Calculated properties

HSE06@PBE predicts that 4H-carborundum (at 12 GPa, started as P63mc (form 1)) has a computed band gap of 3.2 eV. Experimentally, SiC (4H polytype, P63mc) at ambient pressure has a band gap of 3.26 eV. GGA-PBE predicts that Si2COS in Cc has a computed band gap of 2.7 eV. PBE+D3 gives Mg₃BiPAs₂ in P-6m2, #187 a computed band gap of 0.0 eV. HSE06@PBE gives CaAl₂ZrO₆ in R32, #155 (at 3 GPa) a computed band gap of 5.7 eV. LDA gives Mn₃HgSTe₃ in P3m1, #156 a computed band gap of 0.0 eV. GGA-PBEsol gives YSc2InN4 in P2/m (+1.2% biaxial strain in the (001) plane) a computed band gap of 0.7 eV. HSE predicts that diamond cubic Si in Fd-3m (at 3 GPa) has a computed band gap of 1.2 eV. As measured, Si (cubic, Fd-3m) at ambient pressure has a band gap of 1.12 eV (298 K). GGA-PBEsol predicts that tungsten(IV) sulfide (WS₂) in P6₃/mmc, #194 (at 2 GPa) has a computed band gap of 0.7 eV. Experimentally, WS2 (P63/mmc) at ambient pressure has a band gap of 1.4 eV (indirect, bulk). AM05 gives In2Al3P2As3 in R3m a computed band gap of 0.9 eV. HSE06@PBE predicts that a two-dimensional crystal of SnBiSbTe₄ (+3% uniaxial strain in its plane, at right angles to a shortest lattice vector, other dimensions held) has a computed band gap of 0.8 eV. WC predicts that HfO2 in Pca21 has a computed band gap of 4.3 eV. Measurements on HfO2 (phase not stated) find a band gap of 5.9 eV. GGA-PBEsol predicts that Al₄NPAs₂ in R3m, #160 (at 9 GPa) has a computed band gap of 0.0 eV. GGA-PBE predicts that Ba₂TiSnO₆ in P4/mmm, #123 (-1% biaxial strain in the (001) plane) has a computed band gap of 1.7 eV. r²SCAN gives tetragonal sodium metatantalate a computed band gap of 2.8 eV. In experiments on NaTaO3 (orthorhombic, Pnma), the band gap is 4.1 eV (direct). HSE gives a two-dimensional crystal of antimony oxysulfide (Sb₂OS₂) a computed band gap of 2.7 eV. GW (G₀W₀@PBE) gives Janus SnSSe a computed band gap of 1.3 eV. Measurements on SnSSe (alloy, P-3m1) find a band gap of 1.59 eV (nanostructure, diffuse reflectance). HSE06@PBE predicts that Ga₃AlB₂N₆ in Cm, #8 has a computed band gap of 4.2 eV. GGA-PBE gives chalcopyrite cadmium tin diarsenide a computed band gap of 0.0 eV. When it is measured, the band gap is 0.26 eV (chalcopyrite). PW91 gives body-centered cubic germanium in Im-3m, #229 (at 0.5 GPa) a computed band gap of 0.0 eV. r²SCAN predicts that CuAlTi₂O₆ in R3, #146 (-3% uniaxial strain along [1-100], other dimensions held) has a computed band gap of 1.1 eV. HSE06@PBE gives In₆P₅As in P-4m2, #115 a computed band gap of 1.1 eV. HSE gives Ti₄PdPt₃Sn₄ in P-43m, #215 (+2.25% shear strain between [110] and [001]) a computed band gap of 1.0 eV. HSE06@PBE gives CsInS2 in I-42d a computed band gap of 2.9 eV. LDA gives a two-dimensional crystal of GeBi₂S₄ a computed band gap of 0.0 eV. GGA-PBE gives BAlAs₂ in P3m1, #156 a computed band gap of 0.3 eV. LDA predicts that lead zirconate titanate 50/50 (Pb₂ZrTiO₆) in I4mm, #107 (-0.8% biaxial strain in the (001) plane) has a computed band gap of 2.1 eV. LDA predicts that GeIn₂STe₃ in R3m, #160 has a computed band gap of 0.0 eV. WC predicts that W₂AgPt in Pmm2, #25 has a computed band gap of 0.0 eV. GGA-PBE predicts that rhombohedral elemental antimony (+2% uniaxial strain along [11-20], other dimensions held) has a computed band gap of 0.0 eV. Measurements on unstrained Sb (amorphous) find a band gap of 0.1 eV. GGA-PBE predicts that PbTiO₂Te in I4mm, #107 (at 20 GPa) has a computed band gap of 0.0 eV. PBE0@PBE gives Sr₂HfZrO₆ in P4/mmm, #123 (at 2 GPa) a computed band gap of 6.1 eV. GGA-PBEsol predicts that WGeSi in I4mm, #107 (+0.75% biaxial strain in the (100) plane) has a computed band gap of 0.0 eV.